First-principles data

* Na2HfTeO6 (space group P-31c): DFT (r2SCAN) shear modulus 36.8 GPa, Young's modulus 96 GPa
* Zr2Ru9AlC3 (space group Pmmm): DFT (r2SCAN) volume 13.2 Å³ per atom
* MgZr2O5 (space group Cmcm): a hybrid's calculation of manganese's light (HSE06 ΔSCF on r²SCAN+U's structure, scaled to measurement) energy of Mn²⁺'s emission 1.87 eV
* MnNi2Sn2 (space group P-3m1): DFT (r2SCAN) shear modulus 54 GPa, Young's modulus 140 GPa
* Be2MnN2 (space group P-3m1): hybrid DFT (HSE06) calculated least direct gap 3.41 eV
* Bi2Be3S6 (space group I-43m): hybrid DFT (HSE06) calculated least direct gap 3.42 eV, calculated band gap with spin-orbit coupling 2.81 eV
* KNdCuWO6 (space group P21/m): hybrid DFT (HSE06) (remark: 4f levels left out) calculated least direct gap 3.90 eV
* Er9Zr2Co2Ni6Bi11 (space group C2): r²SCAN+rVV10 formation energy -0.73 eV per atom
* LaNiSn2(131) surface (space group Cmcm), no spin: DFT (r2SCAN) surface energy 0.87 J/m²
* ScTiAl4 (space group F-43m), (100) surface: DFT (r2SCAN) surface energy 1.56 J/m²
* Nb3Te2Br4 (space group P-1), (001) surface: r²SCAN+D4 ionization potential 5.16 eV
* HfNb2C2 (space group R-3m), neutral C vacancy (VC), C-rich: DFT (LDA) formation energy 2.57 eV
* GeSe2(013) surface (space group I212121): r²SCAN+rVV10 surface energy 0.45 J/m²
* NaTi6O12 (space group C2/m): DFT (r2SCAN) volume 12.0 Å³ per atom
* CaTe (space group P63/mmc): rev-vdW-DF2 net magnetic moment 0.00 μB per atom
* BaY2F8 (space group C2/m): hybrid DFT (HSE06) calculated band gap 9.50 eV
* BiAl(BO3)2 (space group R-3c): hybrid DFT (HSE06) calculated least direct gap 5.54 eV, calculated band gap with spin-orbit coupling 4.45 eV
* Cu2Ti3O7 (space group P-1): DFT (r2SCAN) bulk modulus 147 GPa
* ordered InAs0.25P0.75 (space group P-43m): HSE06+D3 calculated band gap 1.32 eV
* Bi12HfO20 (space group I23): DFT (r2SCAN) density 9.24 g/cm³, energy above competing phases 24 meV/atom, cohesive energy 4.23 eV/atom
* PdTeO3 (space group P21/m), (001) surface: r²SCAN+rVV10 ionization potential 4.61 eV
* AcSn3(301) surface (space group I4/mmm): DFT (r2SCAN) (remark: perhaps lowered by a distortion) surface energy 0.57 J/m²
* Hf4Zr3SbO16 (space group P1): DFT (r2SCAN) formation energy -3.43 eV per atom
* Na4P2Se6 (space group P-1): r²SCAN+rVV10 shear modulus 8 GPa, Young's modulus 21 GPa